monoclinic Ag2HgSnS3Te (space group Cm, No. 8) by SevenNet-l3i5+D3(BJ) (machine-learned potential) -> volume 25.9 Å³ per atom
orthorhombic dibarium stannate (Ba2SnO4) (space group Ama2, No. 40) by SevenNet-0 (machine-learned potential) -> volume 20.4 Å³ per atom [experiment: Ba2SnO4 (I4/mmm): volume 16.17 Å³/atom (diffraction)]
rhombohedral SrCa2Ga9 (space group R-3m, No. 166) by r2SCAN -> volume 20.5 Å³ per atom
AlGaTe5 (space group P1) by PET-OMAD-S+D3(BJ) (machine-learned potential) -> volume 28.4 Å³ per atom